With HISS+SOC, we obtain for a (100)-oriented surface of orthorhombic CaPtH4 [#71] (t_film = 9.6 Å) an electron affinity of 3.31 eV. As measured, SiO2 (P3221) has a volume of 12.58 Å³/atom (diffraction). With Tersoff (force field), we obtain for α-quartz SiO2 [#154] a volume per atom of 13.7 Å3/atom. With OFR2, we obtain for tetragonal SrNiSnPb2 [#107] an electronic density of states near the Fermi level (within about 0.4 eV) of 0.415 states/eV per atom. Calculations on a (111)-oriented surface of cubic VCr [#227] (t_film = 6.6 Å) with DFT-PBEsol yield an electronic density of states near the Fermi level (within about 0.2 eV) of 1.071 states/eV per atom. With r2SCAN+SOC, we obtain for In_Sn (7-fold site) in orthorhombic Pt3Sn2 [#63] (1-in-12 replacement) an electronic density of states near the Fermi level (within about 0.4 eV) of 0.388 states/eV per atom. Calculations on a (11-20)-oriented surface of trigonal SrCaAu2Zn2 [#164] (t_film = 9.0 Å) with r2SCAN+SOC yield a vacuum work function of 3.22 eV. Calculations on Na_Ga in rhombohedral GaS [#166] (1-in-14 replacement) with r2SCAN+rVV10 yield a unit-cell edge length a of 3.636 Å, a length of lattice vector c of 22.55 Å, a doped-site bond distance d_avg, averaged over the 4 nearest neighbours of 2.884 Å and a ΔV_atom/V_atom of -0.427 %. When undoped MgGeO3 (Pbca) is measured, the optical gap is 5.68 eV (polycrystal, 295 K, diffuse reflectance). Calculations on Ni_Ge in post-perovskite MgGeO3 [#63] (1-in-6 replacement) with DD-r2SCANH yield a theoretical widest gap in the density of states around EF of 4.088 eV and a theoretical highest occupied to lowest unoccupied eigenvalue gap of 4.088 eV.